## RbCl [R3m]
PET-OMAD-S (machine-learned potential) results
remark: without LO-TO splitting
highest optical phonon frequency at Γ: 147 cm-1
measured: RbCl (Fm-3m): highest zone-centre phonon = 118 cm⁻¹ (film, far-infrared transmission)

## AlB₂ [P6/mmm, #191], +1.2% strain applied along the [11-20] axis
HSE06 results
remark: without LO-TO splitting
highest optical phonon frequency at Γ: 1010 cm-1
measured: unstrained AlB2 (hexagonal AlB2-type, P6/mmm): highest zone-centre phonon = 980 cm⁻¹ (Raman scattering)

## TiIr2Cu [I4/mmm]
PBEsol results
remark: without LO-TO splitting
highest optical phonon frequency at Γ: 250 cm-1

## GaInSe₂ [R-3m, #166]
vdW-DF-C09 results
remark: without LO-TO splitting
highest optical phonon frequency at Γ: 159 cm-1

## NiCo₃Rh₂Ti₂ [Fmmm, #69], +2.4% strain applied along the [001] axis
PET-MAD-S 1.6 (machine-learned potential) results
remark: without LO-TO splitting
highest optical phonon frequency at Γ: 288 cm-1

## Pt₂Ta [Cmcm, #63]
PBEsol results
remark: without LO-TO splitting
highest optical phonon frequency at Γ: 180 cm-1

## Ag₄CuCd [C2/m, #12]
HISS results
remark: without LO-TO splitting
highest optical phonon frequency at Γ: 167 cm-1

## Sn3Pb2Si3 [P3m1]
HSE06 results
remark: without LO-TO splitting
highest optical phonon frequency at Γ: 335 cm-1